First-principles data

* Mn2CrMg2O8 [Pmn21]: PBE+U net moment 0.61 μB per atom
* LuSi2TaO8 [I-4m2], at the lattice parameters of LaSi2TaO8: DFT (PBEsol) mean distance to the nearest neighbour 1.755 Å, mean distance from the Lu site to its 8 nearest neighbours 2.317 Å
* RuNiGe2 [P21/m], -2.4% biaxial strain in the (001) plane: DFT-LDA calculated band gap 0.00 eV
* WTa [Cmmm], under uniaxial strain of -1.5% in the [010] direction: r2SCAN meta-GGA lowest optical phonon at the zone centre (negative if imaginary) 139.2 cm⁻¹
* MgGePBi [R3m], at 4 GPa: DFT (PBE) mean Fermi velocity 8.658 10⁵ m/s
* TiTa3NbC5 [Imm2], +0.75% uniaxial strain along [001]: DFT (PBE) density of states within about 0.2 eV of the Fermi level 0.314 states/eV per atom, energy relative to the unstrained cell 0.906 meV/atom, uniaxial stress, positive in tension 3.599 GPa
* Zn4Mg3O7 [Cm], Cm-ordered, unlike-pair fraction 48%: LAK (remark: doubtful: it includes the strain energy of another functional's geometry) energy of formation -2.28 eV per atom
* TaSbSe5 [I4mm]: PET-OMat-S (machine-learned potential) (remark: without LO-TO splitting) top optical phonon 278 cm⁻¹
* SnBa2As2 [Cmc21]: MACE-MPA-0 (machine-learned potential) energy of formation -0.89 eV per atom
* AuInSb2 [P3m1], at the lattice parameters of InGaSb2: HSEsol calculated band gap 0.00 eV
* cadmium telluride: BLYP volume 38.9 Å³ per atom [measured: volume 34.01 Å³/atom (diffraction)]
* InTe, sheet: DFT (PBEsol) electron affinity 3.87 eV
* ordered Zr0.5Hf0.5Si0.5Ge0.5 [Pmm2]: PET-MAD-S 1.6 (machine-learned potential) (remark: without LO-TO splitting) top optical phonon 336 cm⁻¹
* AuCsSe [Cmcm]: r2SCAN meta-GGA mean electron mass 0.37 electron masses
* tetragonal perovskite barium titanate, (001) in-plane biaxial strain of -1.2%: HSE03 calculated smallest direct gap 3.694 eV [measured: unstrained BaTiO3 (P4mm): smallest direct gap 3.05 eV (298 K, optical absorption)]
* Fe3CrSi4 [R3]: r2SCAN meta-GGA net moment 0.69 μB per atom